Nb1 Re1 S4, ultrathin sheet
functional: DFT (PBEsol)
ionization potential (IP): 5.83 eV

C36 TaCo2 (space group P63/mmc)
functional: MACE-MPA-0 (machine-learned potential)
volume per atom: 12.8 Å3/atom
experimental value: TaCo2 (Fd-3m): volume = 12.59 Å³/atom (diffraction)

In1 Nb2 O8 Sc1 (space group P2), +4.5% shear deformation between [001] and [010]
functional: DFT (PBEsol)
remark: doubtful
hole effective mass (harmonic mean over directions): 2.496 m_e

Hf2CN (space group P-3m1)
functional: DFT (PBEsol)
computed electronic band gap: 0.00 eV

C1 Fe1 O3 (space group R-3c), at a pressure of 5 GPa
functional: DFT (PBEsol)
remark: without LO-TO splitting
highest Γ-point phonon frequency: 1386 1/cm

As1 In2 P1 (space group P3m1)
functional: DFT (PBE)
remark: doubtful: it includes the strain energy of another functional's geometry
heat of formation: -0.23 eV atom⁻¹

wurtzite InAs (space group P63mc)
functional: DFT (r2SCAN)
remark: doubtful: the gap is so narrow that the bands may be crossed or inverted
computed electronic band gap: 0.13 eV
experimental value: InAs (wurtzite, P63mc): band gap = 0.48 eV (nanostructure, 10 K, polarized photocurrent spectroscopy)

Ba1 O6 Sr1 Zr2 (space group Imm2), -3% (010) biaxial strain, out-of-plane dimension fixed
functional: DFT (PBEsol)
average of the two in-plane principal stresses (tension taken as positive): -14.21 GPa

Hf1 O8 Zr3 (space group R-3m)
functional: DFT (PBEsol)
lattice parameter a: 3.575 Å
c-axis length: 35.03 Å
crystal density: 7.455 g cm⁻³
average nearest-neighbor distance: 2.184 Å

Hf1 O8 V1 W2 (space group P2/m)
functional: MACE-MPA-0 (machine-learned potential)
volume per atom: 12.1 Å3/atom

Ba2 O6 Pb1 Ti1 (space group P4/mmm)
functional: SevenNet-l3i5 (machine-learned potential)
volume per atom: 14.8 Å3/atom

cubic perovskite BaGeO3 (space group Pm-3m), at a pressure of 8 GPa
functional: rigid-ion Morse (force field)
volume per atom: 11.6 Å3/atom